| Crystal | Symmetry | Case | Functional | Remark | Result | observed |
|---|---|---|---|---|---|---|
| ordered Ta1.5Nb0.5O5 | Amm2 | neutral niobium self-interstitial (Nb_{i}), 28-site supercell | WC | - | M_tot per cell 1 μB; highest spin magnetic moment among all atomic sites 0.328 μB | - |
| Si3C2Ge | I-4m2 | - | PET-OMAD-S (machine-learned potential) | - | C44 104.5 GPa | - |
| YSc2InN4 | P2/m | neutral indium-site vacancy (V_{In}), 32-site supercell | DFT-r2SCAN | doubtful: the moment doesn't fit the electron count, so bands are partly filled on this k-mesh | M_tot per cell 2.757 μB; highest spin magnetic moment among all atomic sites 0.251 μB | - |
| GeSiN2O | Cm | neutral silicon-site vacancy (V_{Si}), 30-atom supercell, -2.25% in-plane biaxial strain, (100)-oriented in the ordered crystal's frame | DFT-PBEsol | - | M_tot per cell 4.001 μB | - |
| ordered Sc0.5Ga0.5N (10-10) surface | R-3m | film thickness 4.5 Å | DFT-PBEsol | - | IP 3.11 eV | - |
| MgCd3Zn2O6 | P3m1 | neutral oxygen-site vacancy (V_{O}) (site 4 of 6), 36-atom cell, μ_i = μ_i(pure element) | SevenNet-0 (machine-learned potential) | - | ΔE_f 3.30 eV | - |
| WGeSi | - | (100)-oriented slab, ~8 Å thick | DFT-r2SCAN | - | workfunction 4.93 eV | - |
| Li2ZnGe | F-43m | (110) surface, 10.8 Å film | PBE+D3(BJ) | doubtful: it includes the strain energy of another functional's geometry | E_surf 1.09 J/m2 | - |
| BaHfO2 | R3m | (11-20) surface, 3.7 Å film | DFT-PBE | - | workfunction 2.08 eV | - |
| PdNi3 | Pmmm | (110) surface, 8.3 Å film | DFT-PBEsol | - | magnetization M 0.60 Bohr magnetons per atom | - |
| Ga2AlPAs2 (1 0 0) surface | I-4m2 | film thickness 4.0 Å | DFT-PBEsol | - | calculated minimum direct band gap 1.628 eV | - |
| Pb6SnSe7 | I4/mmm | neutral lead self-interstitial (Pb_{i}), 28-atom cell, μ_i = μ_i(pure element) | DFT-r2SCAN | doubtful: it includes the strain energy of another functional's geometry | ΔE_f 2.32 eV | - |
| NaAgO | F-43m | - | MACE-MPA-0 (machine-learned potential) | - | V/N 15.7 Å^3/atom | NaAgO (I-4m2): volume = 17.37 Å³/atom (diffraction) |
| VW2NbS8 | Pmm2 | - | DFT-HSE06 | - | highest spin magnetic moment among all atomic sites 1.219 μB | - |
| ordered Sn0.75Ge0.25O2 | P2/m | neutral oxygen-site vacancy (V_{O}) (site 1 of 4), 24-atom cell, μ_i = μ_i(pure element) | DFT-PBEsol | - | ΔE_f 4.18 eV | - |
| BiSbV2O8 | P422 | - | PET-OMAD-S (machine-learned potential) | - | highest Gamma-point phonon wavenumber of the calculated cell 764.8 cm^-1 | - |
| MoCrSi2 | P21 | - | DFT-PBE | - | magnetization M 0.26 Bohr magnetons per atom | - |
| FeNiGe2 (0 1 0) surface | Pmn21 | film thickness 16.4 Å | DFT-PBE | doubtful | workfunction 4.74 eV | - |
| ordered InP0.8As0.2 (1 0 0) surface | I-4m2 | film thickness 4.2 Å | revPBE+D3(BJ) | - | conduction band minimum below the vacuum level 3.48 eV | - |
| AuInSn (10-11) surface | R-3m | film thickness 8.0 Å | DFT-r2SCAN | - | density of states within about 0.2 eV of the Fermi energy 0.326 states/eV per atom | - |
| B20 manganese monosilicide | - | - | DFT (LDA) | - | magnetization M 0.40 Bohr magnetons per atom | saturation moment per atom = 0.2 μB (cubic B20, single crystal, SQUID magnetometry) |
| boron arsenide (BAs) | I-4m2 | at a (001) biaxial strain of -0.8% | mBJ | - | calculated largest E_g near the Fermi energy 1.692 eV; calculated energy gap between occupied and unoccupied states 1.692 eV | unstrained BAs (F-43m): band gap = 1.8 eV (approximate value) |
| HfZrSi2O8 | I-4m2 | - | DFT-r2SCAN | - | calculated largest E_g near the Fermi energy 5.392 eV; calculated energy gap between occupied and unoccupied states 5.392 eV | - |
| ordered PbTe0.75S0.25 | Pm-3m | - | DFT-PBEsol | doubtful: the cell and its end members may not have kept one structure | ΔH_mix relative to PbS (Fm-3m) and PbTe (Fm-3m) 62.57 meV/atom | - |